DFT results

DFT-r2SCAN predicts that CuGeF6 (P-1) (-1.5% biaxial strain in the (001) plane) has a volume of 11.4 Å³ per atom.
DFT-HSE06 gives Fe$_2$Pt$_3$Ni (C2/m) a volume of 14.0 Å³ per atom.
HSE06+D3(BJ) predicts that 1T-VS$_2$ (+1.2% [11$\bar{2}$0] uniaxial strain) has a volume of 16.6 Å³ per atom.
DFT-PBEsol predicts that Cd$_2$Zn$_4$S$_2$TeSe$_3$ (C2) has a volume of 24.0 Å³ per atom.
optB88-vdW predicts that SnCl$_3$ (R$\bar{3}$) has a volume of 33.7 Å³ per atom.
DFT-HSE06 gives TaNb$_2$VC$_4$ (P3m1) a volume of 12.1 Å³ per atom.
LAK gives delta-HfN (+2.4% [111] uniaxial strain) a volume of 11.9 Å³ per atom. Measurements on unstrained HfN (Fm-3m) find a volume of 11.53 Å³/atom (diffraction).
PBEsol+D4 predicts that ordered Mg$_{0.8}$Cd$_{0.2}$Se (R3m) has a volume of 26.1 Å³ per atom.
DFT-r2SCAN gives Mg$_2$Zn$_3$Se$_4$Te (Imm2) (pressure: 4 GPa) a volume of 23.8 Å³ per atom.
DFT-HSE06 predicts that Cu$_2$CdSnSTe$_3$ (Cm) (pressure: 2 GPa) has a volume of 27.0 Å³ per atom.
TM gives Au$_3$In$_2$Sn (R32) (remark: doubtful: it relaxed to a cell whose proportions differ from the given one's by over 8%) a volume of 21.6 Å³ per atom.
PET-MAD-S 1.6 (machine-learned potential) predicts that Tl3AsSe3 (R3m) (at 0.5 GPa) has a volume of 29.6 Å³ per atom. As measured, Tl3AsSe3 (R3m) at ambient pressure has a volume of 28.50 Å³/atom (diffraction).
DFT-r2SCAN gives HfScIn (P4/nmm) a volume of 23.6 Å³ per atom.
ωB97X gives Cs$_2$H$_2$FCl$_3$ (Fmm2) a volume of 27.6 Å³ per atom.
MACE-MPA-0 (machine-learned potential) gives Ba$_2$NiCu (Amm2) (remark: doubtful: it relaxed to a cell whose proportions differ from the given one's by over 8%) a volume of 33.7 Å³ per atom.
HSE12s gives D019 Ti$_3$Sn a volume of 17.6 Å³ per atom.
rev-vdW-DF2 gives rock-salt InSe (Fm-3m) a volume of 25.5 Å³ per atom.
DFT-r2SCAN gives Zn$_2$Cd$_4$SeTe$_5$ (P3m1) a volume of 31.9 Å³ per atom.
DFT-r2SCAN predicts that HfPtNiZn (Imm2) has a volume of 15.1 Å³ per atom.
HSE06+D3(BJ) predicts that SbS$_2$ (C2/m) ((001) in-plane biaxial strain of -0.5%) has a volume of 21.4 Å³ per atom.
DFT-HSE06 predicts that BaCa$_2$P$_2$ (P$\bar{3}$m1) (+1.5% [11$\bar{2}$0] uniaxial strain) has a volume of 31.0 Å³ per atom.
DFT-HSE06 gives La$_2$NiSb (Amm2) a volume of 27.7 Å³ per atom.
DFT-PBEsol gives Ti$_2$NiAl$_3$ (R$\bar{3}$m) a volume of 14.6 Å³ per atom.
DFT-PBEsol predicts that LiInTe$_2$ (P$\bar{3}$m1) (pressure: 2 GPa) has a volume of 24.9 Å³ per atom.